First-principles data

Task: estimate the HSE result for SrSbAs2 (C2/m).
Answer: calculated energy band gap 0.56 eV

Q: What does r²SCAN give for rhombohedral BiK₃F₆ (R3)?
A: The calculated energy band gap is 5.36 eV.

Task: estimate the HSE result for tetragonal GaInZnTe₄ (I4̄).
Answer: calculated energy band gap 1.40 eV

Q: What does PBEsol+SOC give for Ir2MnAl (P4/mmm)?
A: The calculated energy band gap is 0.00 eV.

Q: What does optB88-vdW give for tetragonal SnMnSr (P4/nmm) (remark: not the ground state)?
A: The calculated energy band gap is 0.00 eV.

Q: What does GW (G0W0 from r2SCAN) give for trigonal AlGeO₃ (P3̄1m) (P = 5 GPa)?
A: The calculated energy band gap is 6.66 eV.

Task: estimate the HSE result for SnGe (Pmna) (+2% uniaxial strain along [010], other dimensions held).
Answer: calculated energy band gap 0.00 eV

Task: estimate the HSEsol+SOC result for hexagonal CuCdLa₂Si₂ (P6̄m2).
Answer: calculated energy band gap 0.00 eV

Q: What does HSE03 give for tetragonal ZnAgAu₂ (P4/mmm)?
A: The calculated energy band gap is 0.00 eV.

Task: estimate the HSE result for hexagonal AuScO₂ (P6₃/mmc) ((0001) plane strained biaxially by +1%, remaining dimensions unchanged).
Answer: calculated energy band gap 3.06 eV

Q: What does SCAN0 give for Pb2SeTe (Pmc21)?
A: The calculated energy band gap is 1.99 eV.
In the lab, PbSe0.5Te0.5 (alloy, Fm-3m) shows a band gap of 0.3 eV (300 K, optical gap).

Q: What does HSE give for Mg2CdZn2Se5 (R3m) (+1% biaxial strain in the (0001) plane)?
A: The calculated energy band gap is 2.19 eV.

Q: What does HSE give for triclinic PbSn₃Ge₄Si₄ (P1) (remark: doubtful)?
A: The calculated energy band gap is 0.41 eV.

Q: What does vdW-DF3-opt2 give for hexagonal TiBaAs₂ (P6₃/mmc) ((0001) plane strained biaxially by +3.6%, remaining dimensions unchanged)?
A: The calculated energy band gap is 0.00 eV.

Q: What does HISS give for Cd3HgS2Se2 (R3m)?
A: The calculated energy band gap is 1.37 eV.

Q: What does r2SCAN+D3(BJ)-ATM give for tetragonal Ir₃Hf₂Mg (P4/mmm) (at the lattice parameters of MgNb₂Ir₃)?
A: The calculated energy band gap is 0.00 eV.

Q: What does HISS give for In5Al2P4As3 (R3m)?
A: The calculated energy band gap is 1.78 eV.

Task: estimate the HSE result for BaAuIn3 (I4mm) (+2% biaxial strain in the (110) plane).
Answer: calculated energy band gap 0.00 eV

Q: What does TASK give for triclinic KHBrI (P1)?
A: The calculated energy band gap is 5.53 eV.

Q: What does r2SCANh give for orthorhombic ZnCd₃Se₄ (Amm2)?
A: The calculated energy band gap is 1.66 eV.

Task: estimate the r²SCAN result for TiCoRuCu (F-43m).
Answer: calculated energy band gap 0.00 eV

Q: What does PBE0 give for Sr4GeSeI2 (P2/m)?
A: The calculated energy band gap is 1.32 eV.

Task: estimate the HSE result for trigonal AlGaAs₂ (P3m1).
Answer: calculated energy band gap 1.60 eV

Q: What does TPSSh give for HfNb2O7 (Pa-3) (at 2 GPa)?
A: The calculated energy band gap is 4.83 eV.

Q: What does HSE give for Mg2SiO4 (Cmc21) (-1.2% biaxial strain in the (001) plane)?
A: The calculated energy band gap is 6.89 eV.
In the lab, unstrained Mg2SiO4 (forsterite, Pnma) shows a band gap of 8.7 eV (300 K, normal-incidence specular reflectance).

Task: estimate the LDA result for tetragonal SiGe₉ (I4̄m2) (uniaxial strain ∥ [110]: -1.6%).
Answer: calculated energy band gap 0.27 eV

Task: estimate the r²SCAN result for NbCo (Pmma).
Answer: calculated energy band gap 0.00 eV

Task: estimate the DD-RSH-CAM result for Rb2H2Se (C2/c).
Answer: calculated energy band gap 5.34 eV

Q: What does HSE give for trigonal SnPb₂STe₂ (P3m1) (biaxially strained by -1.6% in the (0001) plane)?
A: The calculated energy band gap is 0.44 eV.

Q: What does HSE give for tetragonal Ru₃Zr₅ (P4/mmm)?
A: The calculated energy band gap is 0.00 eV.

Task: estimate the HSE result for hexagonal Ti₂TaC (P6₃/mmc) (at the lattice parameters of TaMo₂C).
Answer: calculated energy band gap 0.00 eV

Q: What does DSH give for monoclinic ZnMgCdTe₃ (Cm)?
A: The calculated energy band gap is 2.75 eV.